Computed values

Task: estimate the DFT (r2SCAN) result for In2ZnMg9 [P4/mmm].
Answer: unscreened Drude plasma frequency ħω_p 7.41 eV, unscreened plasma energy (minimum over polarisation directions) 7.09 eV, energy of the lowest-lying plasmon 11.39 eV, plasmonic figure of merit −ε′/ε″ at 633 nm 2.3, solar absorptance α_s (opaque) 14 % and light transmittance τ_v of a 10 nm layer 21 %

Q: What does hybrid DFT (HSE06) give for Ba2AgBiO6 [C2/m]?
A: The calculated band gap is 1.59 eV.

Task: estimate the r2SCAN+rVV10 result for SnSe [P2_1/m].
Answer: atomic volume 26.8 Å3/atom
As measured, SnSe (Fm-3m) has a volume of 27.27 Å³/atom (diffraction).

Task: estimate the r2SCAN+rVV10 result for CaRa4S5 [R-3m].
Answer: calculated smallest direct band-gap energy E_g,dir 2.70 eV and calculated E_g^SOC 2.52 eV

Task: estimate the DFT (r2SCAN) result for W5Ta3 [P4/mmm].
Answer: average Bader charge of Ta 0.73 e and average Bader charge of W -0.44 e

Q: What does DFT (r2SCAN) give for GaCr3 [Pm-3n] (remark: With all its spins parallel, the crystal lies 204 meV per spin above this order in r2SCAN, which is far less than in the model. So its spins don't follow the model, and none of these values can be relied on)?
A: The mean Cr spin moment together with the spin it induces in its surroundings is 3.18 μ_B.

Q: What does DFT (r2SCAN) give for Ba2Pd4CuSn3 [P-4m2]?
A: The Im ε_inter at ħω = 0.5 eV is 74, the Im ε_inter at ħω = 0.75 eV is 47, the Im ε_inter at ħω = 1 eV is 23, the Im ε_inter at ħω = 1.25 eV is 17, the Im ε_inter at ħω = 1.5 eV is 13 and the Im ε_inter at ħω = 2 eV is 9.5.

Task: estimate the DFT (r2SCAN) result for MgHfPd2 [Fm-3m].
Answer: elastic stiffness constant C11 183 GPa, elastic stiffness constant C12 119 GPa and elastic stiffness constant C44 56.7 GPa

Q: What does DFT (r2SCAN) give for PtLaSr [P4/mmm]?
A: The spectral width of the indefinite-permittivity range is 0.00 eV and the mean interband ε″ (800–2500 nm) is 24.

Q: What does DFT (r2SCAN) give for ZnZr2N [Cmcm] (remark: metallic, and in good metals electrons carry most of the heat)?
A: The electronic thermal conductivity LσT at room temperature (Wiedemann–Franz) is 9.8 W/m·K, the B/G is 1.61, the longitudinal elastic wave velocity (v_l) is 6.28 km/s, the v_t is 3.66 km/s, the mean acoustic wave velocity is 4.06 km/s, the Debye temperature T_D is 483 K and the κ_min is 1.2 W/m·K.

Task: estimate the DFT (r2SCAN) result for CaBi2RuO6 [C2].
Answer: elastic stiffness constant C44 36.1 GPa, elastic stiffness constant C55 37.1 GPa, elastic stiffness constant C66 23.2 GPa, elastic stiffness constant C15 20.4 GPa, elastic stiffness constant C25 5.9 GPa and elastic stiffness constant C35 9.5 GPa

Q: What does r2SCAN shifted to the HSE06 gap give for Na3ScPu2S6 [C2/m]?
A: The refractive index n for 589 nm light polarised normal to (001) is 2.18, the refractive index for 589 nm light polarised parallel to the a-axis is 2.50 and the b-axis refractive index at 589 nm is 2.55.

Q: What does r2SCAN + SOC give for CaSr2Ba3S6 [C2/m]?
A: The valence-band split-off energy is 0.12 eV, the spin splitting ΔE_VB is 0.00 meV, the valence-band spin-splitting strength α_v is 0.00 eV Å, the conduction-band spin splitting Δ_c is 0.00 meV and the linear spin-splitting coefficient of the conduction band is 0.00 eV Å.

Q: What does DFT (r2SCAN) give for V6ZrGe6 [P6/mmm]?
A: The atomic volume is 14.9 Å3/atom.

Q: What does r2SCAN+rVV10 give for AgPb2Cl5 [C2/c]?
A: The average QTAIM atomic volume of Ag is 18.6 Å^3, the average QTAIM atomic volume of Pb is 22.9 Å^3 and the average QTAIM atomic volume of Cl is 27.3 Å^3.

Q: What does hybrid DFT (HSE06) give for Au2PdSrGe [Imm2]?
A: The calculated band gap is 0.00 eV.

Task: estimate the r2SCAN+rVV10 result for Sn3As2S6 [P-3].
Answer: B/G 3.00, longitudinal elastic wave velocity (v_l) 3.56 km/s, v_t 1.71 km/s, mean acoustic wave velocity 1.92 km/s, Debye temperature T_D 196 K and κ_min 0.46 W/m·K

Task: estimate the DFT (r2SCAN) result for the Mössbauer hyperfine parameters of 99Ru in Ru5VTa6 [Cmmm].
Answer: average isomer shift relative to Ru metal 0.01 mm/s

Q: What does hybrid DFT (HSE06) give for KAg2Be2F7 [R32]?
A: The calculated band gap is 4.31 eV.

Task: estimate the DFT (r2SCAN) result for Mo3Nb2Ti [Cmmm] (remark: metallic, and in good metals electrons carry most of the heat).
Answer: electronic thermal conductivity LσT at room temperature (Wiedemann–Franz) 54 W/m·K, B/G 4.64, longitudinal elastic wave velocity (v_l) 5.49 km/s, v_t 2.25 km/s, mean acoustic wave velocity 2.54 km/s, Debye temperature T_D 298 K and κ_min 0.86 W/m·K

Q: What does hybrid DFT (HSE06) give for PuK2CsI6 [R3]?
A: The calculated smallest direct band-gap energy E_g,dir is 3.01 eV.

Q: What does r2SCAN+rVV10 shifted to the HSE06 gap give for P [P2/m]?
A: The index of refraction at 589 nm for light polarized 28° from the c-axis is 3.20, the refractive index at 589 nm in a direction 42° from the a axis is 3.67 and the b-axis refractive index at 589 nm is 3.75.
In the lab, P (tetragonal red (red P-IV)) shows a refractive index of 2.72 (single crystal, in the basal plane).

Task: estimate the DFT (r2SCAN) result for Sc6C2NS2 [C2/m].
Answer: real part of the relative permittivity at 633 nm 9.4 and ε_2 at 633 nm 7.4

Q: What does DFT (r2SCAN) give for Al8C3N4 [R-3m]?
A: The number of 3p electrons per aluminum atom in filled states is 1.0, the band center ε_3p − E_F of occupied Al states is -5.77 eV, the number of 2p electrons per carbon atom in filled states is 3.9, the band center ε_2p − E_F of occupied C states is -3.63 eV, the number of 2p electrons per nitrogen atom in filled states is 4.5 and the band center ε_2p − E_F of occupied N states is -5.19 eV.